Calculated properties

| formula | symmetry | system | lab value | method | remark | result |
|---|---|---|---|---|---|---|
| MgZn2-type Fe2Hf | - | same cell size and shape as TiFe2 | - | PBE | - | N(E) within ~0.4 eV of EF 0.999 states/eV per atom; spin polarization near the Fermi level -8.03 %; largest local magnetic moment (spin contribution) 1.497 μB |
| tetragonal SnPbCs2Cl6 | P4/mmm | - | - | PBEsol | without LO-TO splitting | top zone-centre optical mode 243 1/cm |
| trigonal ordered In0.5Ga0.5N | P3m1 | - | - | PBE | - | orientationally averaged effective hole mass (harmonic average) 0.199 m0 |
| Ru | - | +1.5% equibiaxial strain in (10-10) | - | GFN1-xTB (tight binding) | - | strain energy 9.622 meV atom⁻¹; average in-plane normal stress (+ tensile, − compressive) 6.698 GPa |
| trigonal Pb3C2Ge | P3m1 | - | - | PBE+D3(BJ) | - | cell volume per atom 22.9 Å^3/atom |
| Y2CdSe4 | P3m1 | at 1.5 GPa | - | SevenNet-0 (machine-learned potential) | - | lowest optical phonon frequency at Γ (imaginary shown as negative) -30.29 1/cm |
| tetragonal Ag2LaLi | P4/mmm | uniaxial [110] strain of +1.6%, laterally clamped | - | PBEsol | - | avg. NN distance rNN 3.097 angstrom; d_min(La–first shell) 3.097 angstrom; first-shell La bond distance (max.) 3.731 angstrom |
| monoclinic GaFeCs2S4 | C2 | - | - | r2SCAN | - | largest local magnetic moment (spin contribution) 3.626 μB |
| LiNiRuO4 | P21 | - | - | PBE+U | - | cell length a 6.039 angstrom; b 8.319 angstrom; unit-cell parameter c 6.044 angstrom; conventional-cell β 90.10 degrees |
| monoclinic HfY2SiO7 | Cm | under uniaxial strain of +1% in the [001] direction | - | LDA | doubtful | orientationally averaged effective hole mass (harmonic average) 1.614 m0 |
| cubic ordered Hf0.75Ti0.25N | Pm-3m | under uniaxial strain of +2.4% in the [111] direction | - | PBEsol | - | N(E) within ~0.2 eV of EF 0.366 states/eV per atom; strain energy 6.485 meV atom⁻¹; applied uniaxial stress (σ > 0 for tension) 8.316 GPa |
| trigonal Sn2AgPd2 | P3m1 | - | - | RPBE | - | ΔEf -0.35 eV/atom |
| Li2O | Fm-3m | - | - | HSE06@PBE | - | calculated smallest valence-to-conduction band gap at the same k-point 6.874 eV |
| hexagonal ZrWS4 | P-6m2 | - | - | GFN1-xTB (tight binding) | doubtful: it relaxed to a cell whose proportions differ from the given one's by over 8% | K0 58 GPa |
| Bi3SbTe6 | - | two-dimensional crystal, ε_biax = +1.2% in plane | - | r2SCAN | - | ionization energy 5.45 eV |
| Y3TaO7 | C2221 | - | - | HSE06@PBE | - | calculated Eg 5.48 eV |
| ZrGeO4 | I-4m2 | - | - | PBE | - | CBM effective mass 0.62 m0 |
| hexagonal Ti3SeS2 | P-6m2 | - | - | PBEsol | - | ΔEf -1.51 eV/atom |
| tetragonal RuTiBa2O6 | P4/mmm | - | - | SevenNet-l3i5 (machine-learned potential) | - | C44 87.53 GPa; polycrystalline Poisson's ratio ν (Hill average) 0.276; longitudinal wave velocity of the polycrystalline aggregate 6.388 km/s; vt (polycrystal) 3.553 km/s; Debye temperature derived from elastic moduli 497.9 K |
| rhombohedral NiRu3Si4 | R3 | same cell size and shape as Co3NiSi4 | - | PBE | - | calculated Eg 0.00 eV |
| monoclinic SiC | Cm | - | - | GFN1-xTB (tight binding) | - | N(E) within ~0.2 eV of EF 0.263 states/eV per atom |
| Bi4PO4Cl | C2/m | - | - | MACE-MPA-0 (machine-learned potential) | - | Voigt–Reuss–Hill shear modulus 22.37 GPa; VRH Young's modulus 57.31 GPa |
| hexagonal Pd6GeSi2 | P-6 | under 9 GPa | - | PBEsol | - | cell volume per atom 13.6 Å^3/atom |
| L11 CuNi | - | - | - | PBE | doubtful | N(E) within ~0.2 eV of EF 0.834 states/eV per atom; spin polarization near the Fermi level -22.24 % |
| monoclinic ordered W0.5Mo0.5Te2 | Pm | - | - | optB88-vdW | - | calculated Eg 0.00 eV |
| ZnTe | - | under uniaxial strain of +1.6% in the [001] direction | unstrained ZnTe (F-43m): volume 28.08 Å³/atom (diffraction) | PBE | - | cell volume per atom 29.7 Å^3/atom |
| monoclinic WCd2ZnN4 | Pc | -1.5% equibiaxial strain in (001) | - | r2SCAN | - | cell volume per atom 14.1 Å^3/atom |
| Cd2Sn2P2IBr | - | two-dimensional crystal | - | HSE06+D3(BJ) | doubtful | ionization energy 5.63 eV |
| cubic Au6AsPO8 | P23 | - | - | HSEsol | - | calculated Eg 0.00 eV |
| NiAuSi4 | P4/mmm | at 3 GPa | - | r2SCAN | doubtful | N(E) within ~0.2 eV of EF 0.343 states/eV per atom |
| tetragonal Ge5As3 | P4/mmm | P4/mmm ordered phase, 58% dissimilar pairs | - | LDA+SOC | doubtful | N(E) within ~0.2 eV of EF 0.508 states/eV per atom |
| tetragonal SnO | - | -1.5% equibiaxial strain in (001) | - | PBE+D3 | - | lowest optical phonon frequency at Γ (imaginary shown as negative) 105.6 1/cm |